PBEsol run on ordered Zr0.5Ti0.5Si (No. 11) finished: unit cell dimension a = 5.140 Å, b lattice parameter = 3.696 Å, c-axis length = 6.737 Å, mass density = 5.068 g/cm3, average distance from each atom to its closest neighbor = 2.529 Å, conventional unit cell angle β = 91.25 deg
PBE run on Sn2GePb (No. 5) finished: DOS within ~0.4 eV of EF = 0.200 states/eV per atom
HSE06@PBE run on WSSe (No. 160), 2D form, layer count 2 finished: calculated energy gap = 1.6 eV [expt.: WSSe (R3m): optical gap 1.84 eV (film, 1 layer, photoluminescence band centre)]
SevenNet-0 (machine-learned potential) run on CuPt-type In0.5Al0.5P, neutral Li interstitial (Li_i), 28-atom cell, μi = μi(pure element) finished: formation energy E_f = -0.7 eV
r2SCAN+rVV10 run on LiFeAs (lithium iron arsenide) (No. 129), (100) facet, d_slab = 3.7 Å (remark: doubtful) finished: DOS within ~0.2 eV of EF = 0.988 states/eV per atom
PBEsol run on TiNbMn4 (No. 186) (remark: doubtful: it includes the strain energy of another functional's geometry) finished: formation energy per atom = -0.2 eV atom⁻¹
r2SCAN+rVV10 run on ordered NbW0.5Mo0.5S4 (No. 25), neutral vacant Nb site (VNb) (site 2 of 2), 24-atom host supercell finished: average outward displacement of the defect's nearest neighbors = 0.035 Å, largest host-atom relaxation distance = 0.076 Å
LDA run on C (carbon) (No. 166), 2D form, layer count 2 finished: cleaving energy = 0.1 J/m^2
PBE run on CoNiSi4 (No. 12), neutral vacant Si site (VSi) (next to 1 Co and 3 Ni), 36-atom host supercell finished: average outward displacement of the defect's nearest neighbors = -0.048 Å, largest host-atom relaxation distance = 0.072 Å
optB88-vdW run on Ti2CN (No. 59), neutral vacant Ti site (VTi) (next to 2 C and 4 N), 32-atom host supercell finished: DOS within ~0.4 eV of EF = 0.225 states/eV per atom
PBEsol run on Th2Ni17 (No. 194), neutral vacant Ni site (VNi) (14-fold site), 38-atom cell, Th-rich growth conditions finished: formation energy E_f = 1.1 eV
SevenNet-0 (machine-learned potential) run on RuCoGaAl (No. 99) finished: bulk elastic modulus = 198 GPa